Calculated properties

When Hg3ZnSeTe3 (Pmm2) (+0.8% biaxial strain in the (001) plane) is calculated with PET-OMAD-S (machine-learned potential), the volume is 31.5 Å³ per atom.
In experiments on NaTaF6 (Fm-3m), the bulk modulus is 14.47 GPa (high-pressure powder diffraction). We ran PET-MAD-S 1.6 (machine-learned potential) on NaTaF6 (Fm-3m) and found that its bulk modulus is 26 GPa.
As measured, SnNiF6 (R-3) at ambient pressure has a volume of 13.18 Å³/atom (diffraction). We ran DFT (r2SCAN) on SnNiF₆ (R3̄) (at 2.5 gigapascals) and found that its volume is 12.0 Å³ per atom.
When BaRuAsO6 (P312) is calculated with DFT-PBEsol (remark: not the ground state), the density of states within about 0.2 eV of the Fermi level is 0.360 states/eV per atom, the spin polarisation near the Fermi level is 59.81 % and the largest spin moment on one atom is 1.453 μB.